Formula, Symmetry, Case, Functional, Remark, Result, experiment
ordered TiSi0.75Ge0.25, "Fmmm, orthorhombic", "neutral vacancy on the Ti sublattice (V_Ti) (site 1 of 2), simulation box of 32 atoms", GGA-PBE, -, DOS within ~0.4 eV of EF 0.682 states/eV per atom, -
HfTiN, Cmmm, -, r2SCAN+SOC, -, DOS within ~0.4 eV of EF 0.432 states/eV per atom, -
breithauptite (NiSb), -, "Sn incorporated on the Sb sublattice (Sn_Sb), 1/16 substitution", r²SCAN, -, DOS within ~0.4 eV of EF 0.472 states/eV per atom, -
Mg3AlCd3, "Cm, monoclinic", -, DFT-LDA, -, DOS within ~0.4 eV of EF 0.368 states/eV per atom; mixing energy relative to Mg3Al4 and Mg3Cd4 in the C2/m structure 15.15 meV/atom, -
Ru2Co3Si5, "P4/mmm, tetragonal", "neutral vacancy on the Si sublattice (V_Si) (site 1 of 3), simulation box of 40 atoms", GGA-PBEsol, -, DOS within ~0.4 eV of EF 0.521 states/eV per atom; spin polarization P close to the Fermi level -1.14 %; total spin magnetic moment of the cell 0.478 μB; largest on-site spin moment 0.084 μB, -
TaWC2, "Pmm2, orthorhombic", -, WC, -, DOS within ~0.4 eV of EF 0.542 states/eV per atom, -
TaC, "Immm, orthorhombic", -, GGA-PBE, -, DOS within ~0.4 eV of EF 0.319 states/eV per atom; unscreened plasma energy averaged over polarisation directions 8.172 eV; direction-averaged resistivity scaling figure of merit (ρ0λ) 7.050 10⁻¹⁶ Ω m², TaC (Fm-3m): plasma energy 7.9 eV (fit to optical phase data)
PdS2, "Pbca, orthorhombic", "neutral Pd-on-S antisite (Pd_S), simulation box of 24 atoms", DFT-LDA, "doubtful: the average over energy may be far from the value at the Fermi level itself, and can even change the other way", DOS within ~0.4 eV of EF 0.274 states/eV per atom, -
1T-NiTe2, "P-3m1, trigonal", "neutral Ni-on-Te antisite (Ni_Te), simulation box of 27 atoms", LAK, -, DOS within ~0.4 eV of EF 0.461 states/eV per atom, -
TiHfCN, "R3m, rhombohedral", "neutral vacancy on the N sublattice (V_N), simulation box of 28 atoms", MS2, -, DOS within ~0.4 eV of EF 0.271 states/eV per atom, -
RhSb2Se8, P-1, -, GGA-PBEsol, -, DOS within ~0.4 eV of EF 0.352 states/eV per atom, -
VCrP2Se8, "P1, triclinic", -, DFT-LDA, -, DOS within ~0.4 eV of EF 0.357 states/eV per atom; spin polarization P close to the Fermi level 75.03 %; largest on-site spin moment 2.871 μB, -
ordered W0.6Mo0.4, "I4/mmm, tetragonal", -, GGA-PBEsol, doubtful, DOS within ~0.4 eV of EF 0.528 states/eV per atom, -
NiSc, "P4/mmm, tetragonal", "Pt incorporated on the Ni sublattice (Pt_Ni), biaxial ε∥ = +3% on (001), 12.5% Pt", rev-vdW-DF2, -, DOS within ~0.4 eV of EF 0.711 states/eV per atom, -
Ta3MoSe8, "P1, triclinic", "neutral vacancy on the Ta sublattice (V_Ta) (site 3 of 3), simulation box of 24 atoms", optB88-vdW, -, DOS within ~0.4 eV of EF 0.495 states/eV per atom, -
MoNbS4, "P-6m2, hexagonal", "neutral vacancy on the Nb sublattice (V_Nb), biaxial ε∥ = -1.2% on (0001), 24 atoms/cell", PBE+D3(BJ), -, DOS within ~0.4 eV of EF 0.274 states/eV per atom, -
TiPtSe4, P-3m1, "neutral Se vacancy (site 1 of 4), 36-atom cell", GFN1-xTB (tight binding), -, DOS within ~0.4 eV of EF 0.755 states/eV per atom, -
Al2NP, "R-3m, rhombohedral", "neutral vacancy on the Al sublattice (V_Al), simulation box of 28 atoms", r²SCAN, -, DOS within ~0.4 eV of EF 0.109 states/eV per atom, -
antiperovskite La3InC, -, -, DFT-LDA, -, DOS within ~0.4 eV of EF 0.763 states/eV per atom, -
4H-Ag, "P63/mmc, hexagonal", "substitutional Cd dopant (Cd_Ag) (site 2 of 2), 1/36 substitution", GGA-PBE, -, DOS within ~0.4 eV of EF 0.270 states/eV per atom, -
Hf2TaNbV8, R3m, -, GGA-PBEsol, doubtful, DOS within ~0.4 eV of EF 1.466 states/eV per atom, -
Nb2W2Mo, "Cm, monoclinic", "Zr incorporated on the Nb sublattice (Zr_Nb) (8-fold site), with 25% zirconium", GGA-PBEsol, -, DOS within ~0.4 eV of EF 0.685 states/eV per atom, -
oP10-CrB4, -, -, DFT-LDA, -, DOS within ~0.4 eV of EF 0.124 states/eV per atom, -
ThAgPO, "P4/nmm, tetragonal", -, GGA-PBEsol, -, DOS within ~0.4 eV of EF 0.036 states/eV per atom, -
B2 ScRu, "Pm-3m, cubic", "Nb incorporated on the Sc sublattice (Nb_Sc), 1/16 substitution", GGA-PBEsol, -, DOS within ~0.4 eV of EF 0.779 states/eV per atom, -
TiTa2NbC4, Cmmm, -, GGA-PBEsol, -, DOS within ~0.4 eV of EF 0.312 states/eV per atom, -
D022 ZrAl3, "I4/mmm, tetragonal", "Hg incorporated on the Al sublattice (Hg_Al) (site 2 of 2), 1/27 substitution", GGA-PBE, -, DOS within ~0.4 eV of EF 0.397 states/eV per atom, -
Ba2LaCu2TaO8, "P4/mmm, tetragonal", "In incorporated on the Cu sublattice (In_Cu), 1/4 substitution", GGA-PBEsol, -, DOS within ~0.4 eV of EF 0.100 states/eV per atom, -
CrWN2, Pmm2, -, revPBE, -, DOS within ~0.4 eV of EF 0.637 states/eV per atom, -
B27 TiSi, -, -, r²SCAN, -, DOS within ~0.4 eV of EF 0.337 states/eV per atom, -
PdNiSi2, "Pmn21, orthorhombic", "Ag incorporated on the Pd sublattice (Ag_Pd), 1/8 substitution", r²SCAN, -, DOS within ~0.4 eV of EF 0.290 states/eV per atom, -
HfTa3C4, "R-3m, rhombohedral", "neutral H interstitial (H_i), biaxial ε∥ = +3% on (111), 32 atoms/cell", r2SCAN+SOC, -, DOS within ~0.4 eV of EF 0.301 states/eV per atom, -